First-principles data

When SnBiSe₃ in P2₁/m is calculated with r2SCAN+D3(BJ)+SOC (remark: doubtful: it includes the strain energy of another functional's geometry), the energy of formation is -0.33 eV/atom. When the point defect Zn_Ag in AgCo₂GaF₈ in Cmmm (1 in 4) is calculated with r2SCAN+rVV10 (remark: not the ground state), the net spin moment of the cell is 23 μB and the largest spin moment on one atom is 2.602 μB. When HfFeNiSi2 in I-4m2 is calculated with HSE06 (remark: doubtful: it includes the strain energy of another functional's geometry), the energy of formation is -0.49 eV/atom. When a (101̄0) slab of Mg₃RhCu₂In₃ (about 13 Å thick (on the ordered crystal's own axes)) is calculated with HSE06, the work function is 4.05 eV. When the (11-20) surface of Sn3Ge4C in P3m1 (4.0 Å film) is calculated with HSE06, the work function is 4.50 eV. We ran r2SCAN on the neutral point defect V_Y in YGaSe₂ in R3̄m (28-atom cell, from the pure elements) and found that its defect formation energy is 6.40 eV. When the (101) surface of MgIn2Se4 in I-42m (5.2 Å film) is calculated with HSE06, the surface energy is 0.32 J/m2. When InMnVF₆ in P312 is calculated with r2SCAN, the lattice constant a is 5.489 Å and the lattice constant c is 5.725 Å. When the Sc₄InC₂S (112̄0) surface in P6̄m2 (6.7 Å film) is calculated with HSE06, the density of states within about 0.2 eV of the Fermi level is 0.187 states/eV per atom. When CaHf₅Al₂N₂ in P1 (close pair) is calculated with optB88-vdW, the density of states within about 0.4 eV of the Fermi level is 0.553 states/eV per atom. We ran PBEsol on Ni₅Ag₃ in Fmmm and found that its density is 10.08 g/cm³, its mean distance to the nearest neighbour is 2.531 Å, its lattice constant a is 5.265 Å, its lattice constant b is 7.297 Å, its lattice constant c is 10.58 Å and its mean distance from Ni to its 12 nearest neighbours is 2.613 Å. We ran HISS on Ca₆Mg₅Al in C2/m and found that its density of states within about 0.4 eV of the Fermi level is 0.557 states/eV per atom. We ran vdW-DF2 on the point defect Pb_Ge in Ni₂GeO₄ in Fd3̄m (1 in 4) (remark: doubtful: the moment doesn't fit the electron count, so bands are partly filled on this k-mesh) and found that its net spin moment of the cell is 15.07 μB and its largest spin moment on one atom is 1.541 μB. We ran HSE06 on the point defect Ge_Ga (9-fold site) in Sr₂Ga₂Al in C2/m (1 in 12) and found that its density of states within about 0.4 eV of the Fermi level is 0.373 states/eV per atom. When MgTe (F-43m) is measured, the band gap is 3.67 eV (2 K). When zinc-blende MgTe is calculated with optPBE-vdW, the calculated widest gap near the Fermi level is 2.479 eV and the calculated gap between filled and empty levels is 2.479 eV. We ran HSE06 on the neutral point defect V_H in Ca₅Ge₃H in I4/mcm (36-atom cell) and found that its density of states within about 0.4 eV of the Fermi level is 0.411 states/eV per atom. When AlIn in Pmma is calculated with PBEsol, the volume is 21.3 Å³/atom. We ran r2SCAN on CdMg₄ZnTe₆ in Cm and found that its volume is 33.1 Å³/atom. We ran LDA on Te substituting for S (site 2 of 8) in MoVSn2S8 in P3m1 (1 in 32) (remark: doubtful: it includes the strain energy of another functional's geometry) and found that its substitution energy is 0.98 eV. When SnCdHg₂S₄ in I4̄ is calculated with PBEsol, the hole mass (harmonic mean over directions) is 0.956 m_e. We ran PBEsol on a neutral Au vacancy (site 2 of 3) in MnAu7 in I4/mmm (32-atom cell) and found that its mean outward shift of the defect site's first shell of neighbours is -0.054 Å and its largest shift of a host atom is 0.111 Å. When the point defect Mn_Si in ZnSiO₃ in Ibam (1 in 8) is calculated with r2SCAN (remark: doubtful: it includes the strain energy of another functional's geometry), the substitution energy is 4.66 eV. We ran r2SCAN on a nanosheet of MnSn₂O₂Cl₂ in C2/m (1 layer) (remark: not the ground state) and found that its ionization energy is 5.35 eV. When a (112̄0) slab of RaO (about 12 Å thick) is calculated with r2SCAN, the electron affinity is 0.71 eV. We ran PET-MAD-S 1.6+D3(BJ) (machine-learned potential) on ZrSn₂S₄Se₂ in C2/m and found that its shear modulus (Hill average) is 20.11 GPa, its Young's modulus (Hill average) is 50.61 GPa and its Poisson's ratio (Hill average) is 0.258. In the lab, undoped TiO2 (phase not stated) shows a band gap of 3.22 eV. We ran HSE06 on the point defect Au_Ti in ramsdellite-type TiO₂ (1 in 8) and found that its calculated widest gap near the Fermi level is 1.592 eV, its calculated gap between filled and empty levels is 1.592 eV, its net spin moment of the cell is 1 μB and its largest spin moment on one atom is 0.387 μB. When the point defect Bi_Hf in HfTaSe₂Te₂ in P2/m (1 in 4) is calculated with BEEF-vdW (remark: doubtful: it includes the strain energy of another functional's geometry), the substitution energy is 3.05 eV. We ran SOGGA on Cs₂ThI₆ in P3̄m1 (remark: doubtful: it includes the strain energy of another functional's geometry) and found that its energy of formation is -1.57 eV/atom. When ZrTaNbN in P4mm is calculated with PBEsol, the volume is 15.0 Å³/atom. When the Ti₅Ir₆Zn (001) surface in Immm (6.2 Å film) is calculated with LDA, the work function is 4.46 eV. We ran r2SCAN on the SrMoF₆ (001) surface in Fm3̄m (13.0 Å film) and found that its spin polarisation near the Fermi level is 100 % and its largest spin moment on one atom is 1.370 μB. We ran r2SCAN on a neutral N interstitial in Y5Si3 in I4/mcm (32-atom cell) and found that its largest shift of a host atom is 0.135 Å.